trigonal Ga3In3As4Sb2 (No. 156)
functional: PET-OMAD-S (machine-learned potential)
remark: without LO-TO splitting
maximum zone-center phonon frequency (no LO-TO splitting): 247 cm^-1

Ba2CaNbSe6 (C2/m)
functional: SevenNet-0 (machine-learned potential)
volume per atom: 30.2 Å³ per atom

tetragonal MgIn2Ga (No. 119)
functional: DFT-r2SCAN
volume per atom: 22.3 Å³ per atom

tetragonal AuCu3 (No. 139), [001] axis strained uniaxially by +1.5%
functional: DFT-r2SCAN
mean ε_trans: -0.597 %

cubic Cs2NaZnF6 (No. 225), -1% equibiaxial strain in (111)
functional: DFT-PBEsol
remark: doubtful: the average over energy may be far from the value at the Fermi level itself, and can even change the other way
density of states N(E) averaged over approximately EF ± 0.2 eV: 0.949 states/eV per atom

rhombohedral In3Al2Sb5 (No. 160)
functional: DFT-r2SCAN
absorption edge at α = 10 μm⁻¹: 1.804 eV
reflectance R at λ = 589 nm: 42.20 %
n(589 nm): 4.334
extinction coefficient at 589 nm: 1.242
n(193 nm): 0.802
extinction coefficient at 193 nm: 2.175

monoclinic Mo6MnFeAl4C4 (No. 8), [010] axis strained uniaxially by +1.6%
functional: DFT-PBEsol
volume per atom: 12.5 Å³ per atom

CuAu-type NbIr, [001] axis strained uniaxially by +2%
functional: DFT (LDA)
remark: doubtful
total energy per atom referenced to zero strain: 6.256 meV/atom

tetragonal MnPd (No. 123), +1% equibiaxial strain in (001)
functional: DFT-r2SCAN
remark: not the ground state
density of states N(E) averaged over approximately EF ± 0.2 eV: 0.432 states/eV per atom
avg. Fermi velocity vF: 6.694 10⁵ m/s
spin polarization near the Fermi level: -31.24 %
largest single-site spin moment (m_max): 4.149 Bohr magnetons
total energy per atom referenced to zero strain: 1.537 meV/atom
average in-plane normal stress (+ tensile, − compressive): 1.008 GPa
lab value: unstrained MnPd (CuAuI type, P4/mmm): ordered moment 4.4 μB (for Mn, 298 K, neutron diffraction)

orthorhombic Zr3NbTi2Ge4 (No. 38), +1.6% equibiaxial strain in (100)
functional: SCAN
reflectance R at λ = 589 nm: 49.48 %
n(589 nm): 3.377
extinction coefficient at 589 nm: 2.753
n(193 nm): 1.821
extinction coefficient at 193 nm: 2.789

rhombohedral Y2GeCl2 (No. 166)
functional: LDA (VWN)
remark: doubtful: the gap is so narrow that the bands may be crossed or inverted
computed band gap: 0.03 eV

monoclinic Cd4S3Se (No. 6)
functional: DFT-PBEsol
energy relative to the Pmn21 ordering: 2.084 meV/atom

rhombohedral Ga2B2N3P (No. 160)
functional: r2SCAN+rVV10
lattice parameter a: 2.737 Å
lattice constant c: 37.91 Å
density: 4.739 g/cm3
average nearest-neighbor distance: 1.739 Å

tetragonal SiGe (No. 95)
functional: DFT-PBEsol
volume per atom: 21.4 Å³ per atom

hexagonal PuSb (No. 194)
functional: MACE-MPA-0 (machine-learned potential)
volume per atom: 31.7 Å³ per atom
lab value: PuSb (Fm-3m): volume 30.15 Å³/atom (diffraction)

tetragonal Ba2HfGeO6 (No. 123)
functional: revTPSS
median optical transition energy E_med: 8.993 eV

B19 TiAu (No. 51), [010] axis strained uniaxially by +1.5%
functional: PET-OMat-S (machine-learned potential)
volume per atom: 17.2 Å³ per atom
lab value: unstrained TiAu (Pm-3m): volume 17.23 Å³/atom (diffraction)

In4BNP4 (R3m), -2.4% uniaxial strain along [0001]
functional: DFT-PBEsol
total energy per atom referenced to zero strain: 5.861 meV/atom
axial stress under uniaxial loading (tensile positive): -3.738 GPa

FePt2Zn (P4/mmm), +1.2% biaxial strain in the (001) plane
functional: DFT-PBEsol
average in-plane normal stress (+ tensile, − compressive): 3.027 GPa

CrPt6P (P4/mmm)
functional: DFT-PBEsol
density: 17.84 g/cm3
average nearest-neighbor distance: 2.732 Å
lattice parameter a: 3.864 Å
lattice constant c: 7.815 Å
average of the 12 shortest interatomic distances from the P site: 2.751 Å

D1a MoNi4, [110] axis strained uniaxially by +0.75%
functional: DFT-PBEsol
density of states N(E) averaged over approximately EF ± 0.2 eV: 1.018 states/eV per atom
total energy per atom referenced to zero strain: 0.394 meV/atom
axial stress under uniaxial loading (tensile positive): 1.728 GPa

hexagonal CaHOBr (No. 186)
functional: DFT-r2SCAN
computed direct band gap: 5.195 eV

monoclinic Zn2LaAuTe4 (No. 10), under an applied pressure of 4 GPa
functional: DFT-HSE06
computed band gap: 0.00 eV

rhombohedral KTlCa2Br6 (No. 146)
functional: DFT-PBEsol
volume per atom: 34.0 Å³ per atom